DFT results

r2SCAN+rVV10 predicts that C6N4S2Cl2 [P2_1/c, monoclinic] has an atomic volume of 15.0 Å³/atom. Measurements on C6N4S2Cl2 (P21/c) find a volume of 15.53 Å³/atom (293 K, diffraction).
r2SCAN predicts that FrClF3 [I4/mmm] has an atomic volume of 21.4 Å³/atom.
r2SCAN predicts that Ba3Pt7Sn2 [R-3m, rhombohedral] has an atomic volume of 21.9 Å³/atom.
r2SCAN predicts that Ba2Cu6As5 [I4/mmm, tetragonal] has an atomic volume of 19.6 Å³/atom.
r2SCAN+rVV10 predicts that Li2ScGaBr6 [R3, rhombohedral] has an atomic volume of 26.4 Å³/atom.
r2SCAN gives RhPd2Pt [P6_3/mmc, hexagonal] an atomic volume of 14.8 Å³/atom.
r2SCAN predicts that Sr2InGaO5 [Cmc2_1, orthorhombic] has an atomic volume of 13.7 Å³/atom.
r2SCAN predicts that RhGe4P4 [P1, triclinic] has an atomic volume of 18.6 Å³/atom.
r2SCAN predicts that TiIr4Zn2Sn [P4/mmm, tetragonal] has an atomic volume of 14.7 Å³/atom.
r2SCAN+rVV10 predicts that PbOsCl6 [C2/c, monoclinic] has an atomic volume of 24.7 Å³/atom.
r2SCAN predicts that Au3Zn4 [Immm] has an atomic volume of 15.5 Å³/atom.
r2SCAN+rVV10 gives KCeRhS3 [P2_1/m, monoclinic] an atomic volume of 25.2 Å³/atom.
r2SCAN gives Pd12CuAu3 [P4/mmm, tetragonal] an atomic volume of 15.2 Å³/atom.
r2SCAN predicts that Cs3Tl(SO4)2 [P-3m1, trigonal] has an atomic volume of 20.0 Å³/atom.
r2SCAN predicts that Ba2CrPaS6 [P2_1/c, monoclinic] has an atomic volume of 24.6 Å³/atom.
r2SCAN+rVV10 gives Rb2TbSbTe4 [P2/m] an atomic volume of 37.0 Å³/atom.
r2SCAN gives Ba3RuO6 [P21/c] an atomic volume of 16.7 Å³/atom.
r2SCAN predicts that Y3Si4 [Cmcm, orthorhombic] has an atomic volume of 20.6 Å³/atom.
r2SCAN predicts that Ba5AuZn4 [P4/mmm] has an atomic volume of 33.5 Å³/atom.
r2SCAN gives LaNiIn6 [P4/mmm, tetragonal] an atomic volume of 24.3 Å³/atom.
r2SCAN+rVV10 gives Rb2Cd2Te2S [C2/m, monoclinic] an atomic volume of 34.4 Å³/atom.
r2SCAN+rVV10 predicts that Ba2AuZrTe5 [Cmc21] has an atomic volume of 33.0 Å³/atom.
r2SCAN+rVV10 gives Rb2PaSnTe4 [P2/m, monoclinic] an atomic volume of 38.2 Å³/atom.
r2SCAN+rVV10 gives TiTa2Se4S2 [P3m1, trigonal] an atomic volume of 22.0 Å³/atom.